Calculated properties

Rb2CsScF6 (I4/m) by DFT-LDA (remark: doubtful) -> reciprocal of the direction-averaged inverse hole effective mass 3.393 mₑ
TaCoCu (Cmcm), applied [001]–[010] shear of +4.5% by PET-OMat-S (machine-learned potential) -> strain energy 5.876 meV atom⁻¹, tangential stress 3.159 GPa
B1 scandium phosphide, pressurized to 4 GPa by DFT (PBE) -> average volume per atom 18.1 Å^3/atom; vs experimental value: ScP (Fm-3m) at ambient pressure: volume = 18.74 Å³/atom (diffraction)
ZrTiCo2Si4 (Pm), biaxially strained by +3% in the (100) plane, cell otherwise fixed by CHGNet 0.3.0 (machine-learned potential) -> strain energy 24.76 meV atom⁻¹, mean in-plane normal stress in the tension-positive convention 8.675 GPa
Y2Cr2O3S3 (P-4m2), at the lattice parameters of Y2Ti2O3S3 by DFT (PBEsol) -> mean nearest-neighbour distance 2.187 Å, ⟨d⟩ from the Cr site to its 5 NNs 2.091 Å
Hg4S2SeTe (P1), Cm order with 54% unlike pairs by DFT (PBEsol) -> energy measured from that of the Cm ordering with an unlike-pair fraction of 46% -8.828 meV atom⁻¹
chromium trichloride, two-dimensional (2D) nanosheet, +1% in-plane biaxial strain by MACE-MPA-0 (machine-learned potential) -> lowest zone-centre optic mode frequency (negative when imaginary) 97.92 cm⁻¹
IrAl3 (Pm-3m) by DFT (PBE) (remark: without LO-TO splitting) -> ω_max(Γ) 360 cm⁻¹